| Formula | Space group | Case | Functional | Remark | Result | observed |
|---|---|---|---|---|---|---|
| tantalum niobium carbide TaNbC2 | P-6m2 | - | SCAN | - | electronic density of states near the Fermi level (within about 0.2 eV) 0.798 states/eV per atom; average v_F 3.641 10⁵ m/s | - |
| hafnium niobium titanium silicide HfNbTi2Si4 | Pmmm | 2.5 GPa | PBEsol | - | cell volume per atom 15 A^3/atom | - |
| ScZnInO4 | R3m | +2% biaxial strain in the (0001) plane | SevenNet-l3i5 (machine-learned potential) | - | cell volume per atom 13 A^3/atom | - |
| Ru2Nb3N5 | R-3m | - | PET-OMAD-S (machine-learned potential) | - | bulk modulus B 278 GPa | - |
| Hf1 P2 S6 | Fdd2 | biaxially strained by +1% in the (001) plane, cell otherwise fixed | HSE06@PBE | - | calculated energy gap 3.4 eV | - |
| α-titanium | - | 16 GPa | PBE | - | calculated energy gap 0.0 eV | Ti (P63/mmc) at ambient pressure: band gap 0 eV (a metal, no gap) |
| Fe-Co-Ni compound Fe5CoNi4 | P2/m | +0.5% biaxial strain parallel to (001) | PET-OMat-S (machine-learned potential) | - | cell volume per atom 11 A^3/atom | - |
| Ta-Ag compound TaAg | Cmmm | - | PBEsol+SOC | - | electronic density of states near the Fermi level (within about 0.2 eV) 0.666 states/eV per atom; average v_F 5.444 10⁵ m/s | - |
| tantalum phosphide | P-62m | - | PET-MAD-S 1.6 (machine-learned potential) | - | bulk modulus B 143 GPa | TaP (I41md): bulk modulus 225 GPa (synchrotron XRD in a diamond anvil cell) |
| Ag2InSn | P3m1 | +1.6% biaxial strain in the (0001) plane | LDA | doubtful | electronic density of states near the Fermi level (within about 0.2 eV) 0.375 states/eV per atom | - |
| Co-Ag compound CoAg3 | P-6m2 | - | rSCAN | - | electronic density of states near the Fermi level (within about 0.2 eV) 0.437 states/eV per atom; average v_F 6.400 10⁵ m/s; spin polarization ratio near the Fermi energy -40.31 %; largest on-site spin moment 2.067 μ_B | - |
| Au1 Hf1 Se1 Te1 | R3m | 8 GPa | PBEsol | - | electronic density of states near the Fermi level (within about 0.2 eV) 0.589 states/eV per atom; average v_F 5.057 10⁵ m/s | - |
| C15 ThIr2 | - | - | LDA | - | cell volume per atom 18 A^3/atom | volume 18.73 Å³/atom (diffraction) |
| orthorhombic CaCl2 | Pnnm | - | LDA | - | elastic Debye temperature θ_D 239.1 K | - |
| TiVSi4 | F222 | - | r²SCAN | - | electronic density of states near the Fermi level (within about 0.2 eV) 0.303 states/eV per atom | - |
| GaAl2As3 | Imm2 | -2.4% uniaxial strain along [100] | optB88-vdW | - | orientationally averaged effective hole mass (harmonic average) 0.189 mₑ | - |
| strontium aluminum lead oxide SrAl2PbO6 | P4/mmm | - | PBEsol | doubtful: it includes the strain energy of another functional's geometry | heat of formation -2.5 eV atom⁻¹ | - |
| indium gallium aluminum arsenide InGaAlAs3 | P3m1 | - | revTPSS | - | cell volume per atom 25 A^3/atom | - |
| SiC7 | P-43m | -1% biaxial strain in the (001) plane | Tersoff (force field) | - | energy relative to the unstrained structure 3.476 meV atom⁻¹; ⟨σ_∥⟩ (tension positive) -8.390 GPa | - |
| α′-Ag3In | Pm-3m | +3% axial strain in the [001] direction | LDA | doubtful: the k-mesh, or the interpolation on it, may be too coarse | cell volume per atom 17 A^3/atom | unstrained Ag3In (Pm-3m): volume 17.79 Å³/atom (diffraction) |
| BaMnP2O8 | P-3m1 | - | PBE+U | - | heat of formation -2.7 eV atom⁻¹ | - |
| La4 O12 Si3 | R-3 | - | PBE | - | calculated E_g^dir 3.916 eV | - |
| orthorhombic LaScO3 | Pnma | - | PBEsol | - | density 5.875 g/cm^3; mean nearest-neighbour (NN) spacing 2.147 angstrom; cell length a 5.773 angstrom; b lattice parameter 8.047 angstrom; lattice parameter c 5.642 angstrom; shortest Sc nearest-neighbor distance 2.089 angstrom | density 5.786 g/cm³ (perovskite, from unit-cell volume), a = 5.791, b = 8.095, c = 5.68 Å (diffraction, on the paper's own axes) |
| lithium indium oxide | P-6m2 | - | PBE | without LO-TO splitting | highest-frequency Γ mode without LO–TO splitting 602 cm⁻¹ | - |
| SbCoS3 | P4mm | - | PBEsol | - | cell length a 4.178 angstrom; lattice parameter c 5.324 angstrom; density 4.947 g/cm^3; mean nearest-neighbour (NN) spacing 2.266 angstrom; shortest center-to-vertex distance in the Sb coordination polyhedron 2.674 angstrom; longest Sb–neighbour distance in the first coordination sphere 2.674 angstrom | - |
| magnesium zinc tin selenide MgZnSnSe4 | I-4 | +0.75% shear deformation between [001] and [100] | PBEsol | - | effective mass of electrons 0.16 mₑ | - |
| NbZr3O8 | R-3m | at 2.5 GPa | SevenNet-0 (machine-learned potential) | - | cell volume per atom 11 A^3/atom | - |
| Ta2ZrC3 | Immm | - | PBEsol | - | heat of formation -0.8 eV atom⁻¹ | - |
| barium aluminum zirconium oxide BaAl2ZrO6 | R32 | - | PBEsol+U | - | cell volume per atom 11 A^3/atom | - |
| fluorite-type strontium fluoride | - | +1.6% biaxial strain parallel to (110) | HSE06@PBE | - | calculated energy gap 9.0 eV | - |
| Mn-Ir compound MnIr3 | Cmcm | -1% biaxial strain parallel to (001) | PBEsol | - | cell length a 5.326 angstrom; b lattice parameter 9.231 angstrom; lattice parameter c 4.292 angstrom; density 19.88 g/cm^3; mean nearest-neighbour (NN) spacing 2.626 angstrom; shortest center-to-vertex distance in the Ir coordination polyhedron 2.625 angstrom | - |
| vanadium pentoxide | I4/mmm | - | PBEsol | - | cell volume per atom 15 A^3/atom | V2O5 (Pmmn): volume 12.91 Å³/atom (diffraction) |